Calculated properties

| formula | space group | system | measured | theory | remark | result |
|---|---|---|---|---|---|---|
| y-Y2Si2O7 | - | +2.25% shear, axes [001] and [010] | - | r2SCAN | - | calculated direct band gap 6.073 eV |
| orthorhombic Ba1 O6 Pb4 Sr1 | Amm2 | using the BaSrSn4O6 cell parameters | - | TASK | - | calculated direct band gap 2.361 eV |
| triclinic Al2 Cu4 In2 S6 Se1 Te1 | P1 | pressure: 2 GPa | - | r²SCAN0 | - | calculated direct band gap 2.875 eV |
| monoclinic Ag1 Cl2 F4 Fr1 Sn1 | C2 | - | - | PBEsol | - | calculated direct band gap 2.367 eV |
| Cd3Zn2Te5 | Cm | - | Zn0.40Cd0.60Te (alloy, F-43m): band gap 1.84 eV (film, 4.5 K, exciton photoluminescence plus binding energy) | HSE06 | doubtful: the k-mesh, or the interpolation on it, may be too coarse | calculated direct band gap 1.711 eV |
| triclinic O8 Pb5 Sn1 | P-1 | - | - | PBE0 | - | calculated direct band gap 4.441 eV; median photon energy of the optical transitions 7.331 eV |
| monoclinic In1 K1 P2 S7 | C2 | pressure: 0.5 GPa | - | HSE06 | - | calculated direct band gap 3.244 eV |
| C6H12N4O8Ge | P-1 | - | - | TPSSh | - | calculated direct band gap 4.157 eV |
| orthorhombic Mo1 O3 | Cmcm | - | Mo1 O3 (orthorhombic alpha-Mo1 O3, Pnma): smallest direct gap 3.2 eV (nanostructure, diffuse reflectance spectroscopy) | M06 | - | calculated direct band gap 2.854 eV |
| orthorhombic Cd1 Hg3 Te4 | Pmn2_1 | - | - | M06-SX | - | calculated direct band gap 0.460 eV |
| rhombohedral Br6 Na2 Pd1 | R-3 | - | - | HSE06+D3(BJ) | - | calculated direct band gap 2.073 eV |
| rhombohedral Al3 In4 P6 Sb1 | R3m | - | - | HSE06 | - | calculated direct band gap 1.164 eV; orientationally averaged effective hole mass (harmonic average) 0.295 m₀ |
| tetragonal Pb4 S1 Se2 Te1 | P4mm | - | - | HSE06 | - | calculated direct band gap 0.615 eV |
| SrHfSb2O8 | P-3 | on the lattice of SrHfP2O8 | - | HSE12 | - | calculated direct band gap 4.533 eV; median photon energy of the optical transitions 10.40 eV |
| tetragonal Ca1 Cu4 O4 Sr1 | I-4m2 | +4.5% shear, axes [100] and [001] | - | LDA | doubtful: the cells may differ in a second way, such as a distortion that only some of them made, so their differences needn't come from the stated change | calculated direct band gap 1.599 eV |
| monoclinic Al2 Bi2 S3 Te3 | Pm | - | - | HSE06+D3 | - | calculated direct band gap 1.041 eV |
| orthorhombic Br3 Cl1 Ge1 Rb2 | Immm | - | - | r2SCAN | - | calculated direct band gap 1.369 eV |
| rhombohedral Al3 As3 Ga4 P4 | R3m | - | - | TASK | - | calculated direct band gap 2.193 eV |
| monoclinic H1 I1 O1 Sr1 | C2/m | - | - | PBE0-1/3 | - | calculated direct band gap 6.292 eV |
| hexagonal Mg1 Te2 Zr1 | P6_3/mmc | - | - | HSE06 | - | calculated direct band gap 0.651 eV |
| RbHg2GaTe4 | I222 | on the lattice of RbHg2InTe4 | - | DSH | - | calculated direct band gap 2.152 eV |
| trigonal As2 Ba3 S8 | P-3m1 | biaxial ε∥ = -1.5%, (0001) plane | - | HSE06 | - | calculated direct band gap 2.224 eV; orientationally averaged effective hole mass (harmonic average) 0.690 m₀; median photon energy of the optical transitions 7.318 eV |
| Ga5Al3As8 | R3m | R3m order with 38% unlike pairs | - | HSE06 | doubtful: the cell may not be fully relaxed | calculated direct band gap 1.622 eV |
| BaSrSc2F10 | C2 | - | - | EV93 | - | calculated direct band gap 6.651 eV |
| tetragonal Fe2 Ga2 Ir2 Ti1 Zr1 | P-4m2 | - | - | rMS-RPBEl | - | calculated direct band gap 0.322 eV |
| Sr2Ca2PBiO | I4mm | - | - | LDA | - | calculated direct band gap 0.933 eV |
| Cu2CdSiS2Se2 | C2 | - | - | DD-PBE0 | - | calculated direct band gap 1.675 eV |
| InSiO3 | P-31m | - | - | mBJ | - | calculated direct band gap 4.279 eV |
| alpha-cristobalite GeO2 | P41212 | - | GeO2 (rutile, P42/mnm): band gap 4.68 eV (10 K, optical absorption) | AK13 | - | calculated direct band gap 5.135 eV |
| H-type La2Si2O7 | - | uniaxial strain ε = -0.8% along [010] | - | WC | - | calculated direct band gap 4.734 eV |
| monoclinic Ge5 N8 Si1 | Pm | +1.8% shear, axes [001] and [010] | - | M06-2X | - | calculated direct band gap 7.495 eV |
| HP1-SiS2 | P2_1/c | +1.2% shear, axes [010] and [100] | - | N12-SX | - | calculated direct band gap 4.571 eV; orientationally averaged effective hole mass (harmonic average) 1.628 m₀ |